Computed values

In experiments on unstrained Zn2SiO4 (R-3), the volume is 12.52 Å³/atom (diffraction). According to DFT-PBE, zinc silicate-II (under uniaxial strain of +2.4% in the [001] direction) has an average volume per atom of 11.7 Å³/atom.
According to DFT-PBE, trigonal LiNiO₆I (P312, No. 149) (remark: doubtful) has a static εr of 15.7.
According to SevenNet-0 (machine-learned potential), IrPt2NiSi4 (Pm) has a GH of 35.58 GPa and an E_VRH of 99.13 GPa.
At the PBE+U level, tetragonal SrCaFe₂O₄ (I4/mmm, No. 139) shows a calculated bandgap energy of 0.00 eV.
According to DFT-PBEsol, cubic ZrNF (zirconium nitride fluoride) (F4̄3m, No. 216) (under uniaxial strain of -1% in the [001] direction) has an average volume per atom of 11.3 Å³/atom.
According to SevenNet-l3i5 (machine-learned potential), rhombohedral RbBiO₂ (R3̄m, No. 166) (remark: without LO-TO splitting) has a highest Γ-point phonon frequency of 371 cm-1.
At the DFT (r2SCAN) level, orthorhombic TaOS (Cmmm, No. 65) shows an average volume per atom of 15.4 Å³/atom.
According to PET-MAD-S 1.6 (machine-learned potential), orthorhombic GeSi₂O₆ (C222, No. 21) (12 GPa) has an average volume per atom of 13.2 Å³/atom.
According to r2SCAN+D3(BJ), monoclinic TiSnSe₄ (P2/m, No. 10) (-1% (100) biaxial strain) has a first-shell Sn bond distance (max.) of 2.720 Å and a strain component in the direction normal to (100) of 1.302 %.
At the MACE-MPA-0 (machine-learned potential) level, tetragonal CaPbRu₂O₆ (I4̄2m, No. 121) (remark: without LO-TO splitting) shows a highest Γ-point phonon frequency of 582 cm-1.
Experimentally, NiO (R-3m) has an ordered moment of 1.8 μB (NaCl type, rhombohedrally distorted, for Ni). According to mBJ, rhombohedral NiO (nickel oxide) (R3̄m, No. 166) has a largest on-site spin moment of 1.717 μ_B.
According to MACE-MPA-0 (machine-learned potential), Pt6ZnAl (P4/mmm) (remark: without LO-TO splitting) has a highest Γ-point phonon frequency of 196 cm-1.